First-principles data

When the (010) face of Pb3Zn2S5 (C2/m) (8.2 Å film) is calculated with DFT-HSE06, the calculated smallest direct gap is 2.176 eV.
We ran DFT-HSE06 on the (100) face of Pb2AuI7 (P-1) (4.3 Å film) and found that its calculated smallest direct gap is 1.627 eV.
When Sr2Cu2ZnO2Se2 (I4/mmm) is calculated with DFT-HSE06, the calculated smallest direct gap is 1.885 eV. Measurements on it find a band gap of 2.2 eV.
We ran DFT-r2SCAN on the (11-20) face of calcium nitride (P-3m1) (5.8 Å film) and found that its calculated smallest direct gap is 0.870 eV. When bulk Ca3N2 (α, anti-bixbyite, Ia-3) is measured, the band gap is 1.55 eV.
When the (11-20) surface of GaAl3PSb3 (R3m) (6.4 Å film) is calculated with DFT (LDA), the calculated smallest direct gap is 0.225 eV.
When the (11-20) face of K4BeP2 (R-3m) (13.8 Å film) is calculated with r2SCAN+D3(BJ)-ATM, the calculated smallest direct gap is 0.878 eV.
When MgZn3S4 (Cm) is calculated with DFT-HSE06, the calculated smallest direct gap is 3.513 eV. In experiments on Zn0.75Mg0.25S (alloy, P63mc), the band gap is 3.95 eV (film, 300 K, optical transmission).
When the (11-20) face of KClF6 (R-3) (3.7 Å film) is calculated with DFT-HSE06 (remark: doubtful), the calculated smallest direct gap is 4.393 eV.
When the (110) face of BaSrTe2 (P4/mmm) (13.6 Å film) is calculated with MS0, the calculated smallest direct gap is 2.247 eV.
We ran r2SCAN+D3(BJ) on ZrTi2Sn2S10 (C2/m) and found that its calculated smallest direct gap is 0.916 eV.
When an atomically thin sheet of Sb2OSSe (C2/m) (2 layers) is calculated with HSE06+D3, the calculated smallest direct gap is 2.269 eV.
When MgCd2ZnS4 (R3m) is calculated with HISS, the calculated smallest direct gap is 3.038 eV and the hole mass (harmonic mean over directions) is 0.532 m_e.